{"formula": "ordered GaTe₀.₅Se₀.₅", "case": "2D sheet, bilayer, 180° twist, Se on top of Ga", "xc": "PBEsol+D3(BJ)", "remark": "doubtful", "E_vac − E_CBM [eV]": 3.86}
{"formula": "ErHCl", "case": "sheet, two layers, turned 180°, Cl over Cl", "xc": "rVV10", "workfunction [eV]": 4.52}
{"formula": "cubic Co₂NiAl", "sg": "Fm3̄m", "xc": "DFT-r2SCAN", "electronic density of states near the Fermi level (within about 0.4 eV) [states/eV per atom]": 0.649, "spin polarization ratio near the Fermi energy [%]": -42.12, "largest local magnetic moment (spin contribution) [Bohr magnetons]": 1.325}
{"formula": "tetragonal Fe₂Pt₂NiAuCu₂", "sg": "P4̄m2", "case": "(2+2) SL", "xc": "DFT (LDA)", "magnetization M [Bohr magnetons per atom]": 0.93}
{"formula": "tetragonal ordered Cd₀.₅Hg₀.₅Se", "sg": "P4̄m2", "case": "(3+3) SL", "xc": "DFT-r2SCAN", "density [g/cm³]": 6.673, "mean nearest-neighbour distance [Å]": 2.667, "unit-cell edge length a [Å]": 4.364, "lattice parameter c [Å]": 18.46, "Cd–neighbour distance averaged over the 4 closest atoms [Å]": 2.660, "Hg–neighbour distance averaged over the 4 closest atoms [Å]": 2.679}
{"formula": "orthorhombic CaCe₃Se₄", "sg": "Cmmm", "xc": "DFT-HSE06", "remark": "doubtful: it includes the strain energy of another functional's geometry", "formation energy from the elements [eV/atom]": -2.39}
{"formula": "VSe₂H", "case": "2D sheet, double layer, interlayer rotation 180°, Se–Se eclipsed across the interface", "xc": "HISS", "E_vac − E_CBM [eV]": 4.05}
{"formula": "rhombohedral tungsten diboride", "sg": "R3̄m", "xc": "DFT-HSE06", "electronic density of states near the Fermi level (within about 0.4 eV) [states/eV per atom]": 0.122}
{"formula": "orthorhombic ordered Cd₀.₅Hg₀.₅O", "sg": "Pmma", "case": "(1+1) SL", "xc": "HSE06+D3(BJ)", "electronic density of states near the Fermi level (within about 0.4 eV) [states/eV per atom]": 0.057}
{"formula": "hexagonal VPt₂Ga", "sg": "P6₃/mmc", "xc": "WC", "magnetization M [Bohr magnetons per atom]": 0.10}
{"formula": "cubic Ni₃Sb", "sg": "Pm3̄m", "xc": "DFT-PBEsol", "cell volume per atom [A^3/atom]": 12.5, "lab value": "Ni3Sb (Pmmn): volume = 13.02 Å³/atom (diffraction)"}
{"formula": "trigonal YLuH₂ClI₃", "sg": "P3m1", "case": "(1+1) SL", "xc": "MACE-MPA-0+D3(BJ) (machine-learned potential)", "modulus of rigidity (Hill average) [GPa]": 20.10, "VRH Young's modulus [GPa]": 49.21, "single-crystal elastic constant C11 [GPa]": 104.3, "single-crystal elastic constant C12 [GPa]": 29.40, "single-crystal elastic constant C13 [GPa]": 6.44, "single-crystal elastic constant C33 [GPa]": 30.31}
{"formula": "tetragonal Sr₆SnSiO₂", "sg": "P4/mmm", "case": "(1+1) SL", "xc": "MACE-MPA-0 (machine-learned potential)", "modulus of rigidity (Hill average) [GPa]": 35.84, "VRH Young's modulus [GPa]": 85.29, "ν (Hill average)": 0.190, "longitudinal sound speed in the polycrystalline material [km s⁻¹]": 4.613, "transverse acoustic velocity vT in polycrystalline form [km s⁻¹]": 2.854, "ΘD (elastic) [K]": 314.0}
{"formula": "monoclinic Ag₄SiGeS₂Te₄", "sg": "Cm", "case": "(2+2) SL", "xc": "B3LYP", "calculated band-gap energy [eV]": 1.20}
{"formula": "tetragonal CsAgCdSe₂", "sg": "I4̄m2", "xc": "MS-PBEl", "remark": "doubtful", "orientationally averaged effective hole mass (harmonic average) [m_e]": 0.624}
{"formula": "chalcopyrite CuGaTe2", "sg": "I-42d", "xc": "DFT-r2SCAN", "orientationally averaged effective hole mass (harmonic average) [m_e]": 0.170, "lab value": "CuGaTe2 (I-42d): hole mass = 0.65 m_e (powder, doped, 300 K, density-of-states mass from measured Seebeck and Hall data)"}
{"formula": "rhombohedral PtCu₃", "sg": "R3̄m", "xc": "DFT-r2SCAN", "electronic density of states near the Fermi level (within about 0.4 eV) [states/eV per atom]": 0.323}
{"formula": "orthorhombic MoIrCo₂", "sg": "Ama2", "xc": "DFT-PBEsol", "cell volume per atom [A^3/atom]": 12.3}
{"formula": "cubic La₂MgPb", "sg": "Fm3̄m", "xc": "revTPSS", "remark": "doubtful: the average over energy may be far from the value at the Fermi level itself, and can even change the other way", "electronic density of states near the Fermi level (within about 0.4 eV) [states/eV per atom]": 0.901}
{"formula": "BaHOCl", "sg": "P63mc", "xc": "DFT-HSE06", "formation energy from the elements [eV/atom]": -2.25, "lab value": "BaCl2Ba(OH)2 (phase not stated): formation enthalpy = -1824.4 kJ/mol (298 K)"}
{"formula": "orthorhombic ZrSe", "sg": "Cmcm", "xc": "AM05", "calculated band-gap energy [eV]": 0.00}
{"formula": "orthorhombic BaPtGaSnGe", "sg": "Aem2", "case": "(1+1) SL", "xc": "DFT-r2SCAN", "density [g/cm³]": 8.388, "mean nearest-neighbour distance [Å]": 2.730, "unit-cell edge length a [Å]": 6.666, "unit-cell edge length b [Å]": 6.636, "lattice parameter c [Å]": 10.62, "Sn–neighbour distance averaged over the 4 closest atoms [Å]": 2.808}
{"formula": "tetragonal CuAgSc₂S₄", "sg": "I4̄", "case": "(1+1) SL", "xc": "TASK", "electron effective mass [m_e]": 1.07}
{"formula": "tetragonal B₂AsP", "sg": "P4̄m2", "case": "(2+2) SL", "xc": "DFT-HSE06", "strong optical absorption onset E_onset at 10 μm⁻¹ [eV]": 4.261, "reflectivity R(λ = 589 nm) [%]": 24.30, "index of refraction n for 589 nm light": 2.944, "imaginary refractive index (589 nm)": 0.002, "index of refraction n for 193 nm light": 4.905, "imaginary refractive index (193 nm)": 1.870}
{"formula": "Sc2TaNbN4", "sg": "R3m", "case": "1 + 1 superlattice", "xc": "DFT-PBEsol", "cell volume per atom [A^3/atom]": 10.7}
{"formula": "CaRu2SiGe", "sg": "I4mm", "xc": "DFT-r2SCAN", "formation energy from the elements [eV/atom]": -0.68}
{"formula": "reidite (zirconium orthosilicate)", "sg": "I4₁/a", "xc": "rigid-ion Morse (force field)", "cell volume per atom [A^3/atom]": 9.9, "lab value": "volume = 10.09 Å³/atom (diffraction)"}
{"formula": "tetragonal TaMoN", "sg": "P4/nmm", "xc": "MS2", "electronic density of states near the Fermi level (within about 0.4 eV) [states/eV per atom]": 0.274}
{"formula": "rhombohedral Pt₃Cu₂", "sg": "R3̄m", "xc": "MACE-MPA-0 (machine-learned potential)", "formation energy from the elements [eV/atom]": -0.07}
{"formula": "tetragonal PtAlIn", "sg": "P4/mmm", "case": "(2+2) SL", "xc": "SevenNet-l3i5 (machine-learned potential)", "modulus of rigidity (Hill average) [GPa]": 15.70, "VRH Young's modulus [GPa]": 44.92, "ν (Hill average)": 0.430, "longitudinal sound speed in the polycrystalline material [km s⁻¹]": 3.700, "transverse acoustic velocity vT in polycrystalline form [km s⁻¹]": 1.295, "ΘD (elastic) [K]": 161.7}
{"formula": "hexagonal ZnPd₃", "sg": "P6₃/mmc", "xc": "DFT-PBEsol", "cell volume per atom [A^3/atom]": 14.3}
{"formula": "tetragonal RhAl₂Cu₂", "sg": "P4/n", "case": "(2+2) SL", "xc": "BEEF-vdW", "electronic density of states near the Fermi level (within about 0.4 eV) [states/eV per atom]": 0.389}